With PBEsol, we obtain for Sn at the Al position (10-fold site) in tetragonal Al5Ni (I4/mcm, No. 140) (1 of 40 replaced) a near-Fermi-level density of states (DOS, window half-width ≈ 0.4 eV) of 0.290 states/eV per atom.
Calculations on Al substituting for B (site 2 of 2) in HgB4O7 (Pmn21) (1 in 16) with r2SCAN yield an energy of substitution of -0.70 eV.
Calculations on a neutral Al vacancy (site 3 of 4) in triclinic Al2GaAs2Sb (P1, No. 1) (48-atom supercell, referenced to the pure elements) with PBEsol (remark: doubtful) yield an E_form of 2.76 eV.
With r2SCAN, we obtain for orthorhombic Co2Ca2BC (Imma, No. 74) an E_f of -0.22 eV atom⁻¹.
With HISS, we obtain for Mn at the Cr position in a sheet of chromium triiodide (CrI3) (1 of 8 replaced) a conduction band minimum below the vacuum level of 6.30 eV.
Calculations on Te at the Sn position in chalcopyrite cadmium tin arsenide (I-42d, No. 122) (1 of 8 replaced) with r2SCAN+SOC (remark: doubtful: it includes the strain energy of another functional's geometry) yield an energy of substitution of 2.11 eV.
With LDA, we obtain for the (010) facet of orthorhombic OsPuB4 (Cmmm, No. 65) (4.7 Å slab) (remark: not the ground state) a near-Fermi-level density of states (DOS, window half-width ≈ 0.2 eV) of 1.449 states/eV per atom, a spin polarization near the Fermi level of 74.21 % and a maximum local spin moment of 4.213 μB.
With optB88-vdW, we obtain for Pb at the Au position in monoclinic Au4Ti (C2/m, No. 12) (1 of 24 replaced) (remark: doubtful: it includes the strain energy of another functional's geometry) an energy of substitution of 1.80 eV.
Calculations on the (010) facet of monoclinic AuScBaSe3 (P21/m, No. 11) (6.1 Å slab) with HSE06 yield a conduction band minimum below the vacuum level of 3.11 eV.
Calculations on the (100) facet of alpha-magnesium sesquicarbide (10.5 Å slab) with HSE12s yield a calculated E_gap of 1.95 eV.
With PBEsol, we obtain for epsilon-Fe3Ge a net spin magnetic moment per cell of 36.96 μB and a maximum local spin moment of 2.109 μB. Experimentally, Fe3Ge (P63/mmc) has an ordered moment of 2 μB (hexagonal kagome, Mn3Sn type, for Fe).
Calculations on the (11-20) facet of rhombohedral Cu2Ni2Ru (R-3m, No. 166) (5.1 Å slab) with PBEsol yield an electron work function of 4.53 eV.
With SevenNet-l3i5 (machine-learned potential), we obtain for Mo at the Nb position (7-fold site) in tetragonal Nb5Se4 (I4/m, No. 87) (1 of 15 replaced) an energy of substitution of 0.55 eV.
Calculations on tetragonal Al8Ag8CaSr3 (I4mm, No. 107) with r2SCAN yield a near-Fermi-level density of states (DOS, window half-width ≈ 0.4 eV) of 0.485 states/eV per atom and a SrAg2Al2–CaAg2Al2 mixing energy (P4/nmm endmembers as reference) of 0.748 meV/atom.
With BEEF-vdW, we obtain for Mn at the Ir position in tetragonal NiIrBaSi2 (I-4m2, No. 119) (1 of 5 replaced) a near-Fermi-level density of states (DOS, window half-width ≈ 0.4 eV) of 0.488 states/eV per atom.
With HSE06, we obtain for Ir7NiSnGe3 (Cm) a calculated E_gap of 0.00 eV.
Calculations on Ti at the Cr position in monoclinic GaCrSe3 (Cc, No. 9) (1 of 6 replaced) with HISS (remark: doubtful) yield a calculated maximum gap around the Fermi energy of 1.522 eV.
Calculations on monoclinic HgMgSe2 (Cm, No. 8) with PBEsol yield a bulk modulus K of 49 GPa.
Calculations on BaMnFeP2 (I-4m2) with HSE06 yield a total magnetic moment per atom of 1.37 μB per atom.
Calculations on monoclinic SnCd2Br6 (C2/m, No. 12) with HSE06+D3 yield a mean interlayer distance of 6.481 Å.
With PBEsol, we obtain for monoclinic CdPb4TeSSe3 (Pm, No. 6) a density of 8.057 g cm⁻³, a nearest-neighbor distance averaged over all atoms of 2.948 Å, a unit-cell parameter a of 7.419 Å, a cell parameter along the b axis of 4.276 Å, a c-axis lattice parameter of 17.56 Å and a β (conventional cell) of 98.19 deg.
With r2SCAN, we obtain for the (100) facet of orthorhombic MoTa3 (Pmma, No. 51) (11.5 Å slab) a nearest-neighbor distance averaged over all atoms of 2.752 Å, a vertical distance between the film's topmost and bottommost nuclei of 9.225 Å and a smallest interatomic separation of 2.715 Å.
Calculations on monoclinic CoZr3Si3 (C2/m, No. 12) with BEEF-vdW yield a near-Fermi-level density of states (DOS, window half-width ≈ 0.4 eV) of 0.558 states/eV per atom.
Calculations on tetragonal Cu2Ti3Hf (P4mm, No. 99) with PBEsol yield a C33 of 172.8 GPa, a C44 of 82.55 GPa, a Poisson's ratio (Hill) of 0.314, a polycrystalline longitudinal elastic wave velocity v_l of 5.152 km s⁻¹, a transverse wave speed c_T in a polycrystalline solid of 2.684 km s⁻¹ and a Debye temperature from elastic wave velocities of 357.6 K.
Calculations on Cu3Si (Pm-3m) with OFR2 yield a near-Fermi-level density of states (DOS, window half-width ≈ 0.2 eV) of 0.283 states/eV per atom and an average v_F of 9.849 10⁵ m/s.
Calculations on the (010) facet of monoclinic AlBiTe3 (P21/m, No. 11) (12.4 Å slab) with r2SCAN yield a surface energy per unit area of 0.18 J m⁻².
With vdW-DF2, we obtain for monoclinic VTiTa4O12 (Cm, No. 8) a total magnetic moment per atom of 0.22 μB per atom.
With LDA, we obtain for a neutral Ge vacancy (next to 4 Cu and 4 Ta) in tetragonal CuTaGe2 (P4/nmm, No. 129) (32-atom simulation cell) a near-Fermi-level density of states (DOS, window half-width ≈ 0.4 eV) of 0.292 states/eV per atom.
Calculations on the (100) facet of orthorhombic CuIrB (Fdd2, No. 43) (8.6 Å slab) with HSE06 yield an electron work function of 5.01 eV.
With HSE06, we obtain for monoclinic SiGe (C2, No. 5) a calculated E_gap of 1.05 eV. When Si0.5Ge0.5 (alloy, amorphous) is measured, the optical gap is 1.43 eV (film, hydrogenated a-Si,Ge:H, about 50 at.% Ge, magnetron sputtered, Tauc plot).
With GAM, we obtain for tetragonal Au2Rh2Sr4CN (I4/mmm, No. 139) a near-Fermi-level density of states (DOS, window half-width ≈ 0.4 eV) of 0.349 states/eV per atom, an ω_max(Γ) of the simulation cell of 818.5 1/cm and a Sr2RhAuN–Sr2RhAuC mixing energy (P4/mmm endmembers as reference) of -38.57 meV/atom.
Calculations on the (11-20) facet of hexagonal InAg2Au3 (P-6m2, No. 187) (7.4 Å slab) with PBEsol yield a near-Fermi-level density of states (DOS, window half-width ≈ 0.2 eV) of 0.339 states/eV per atom.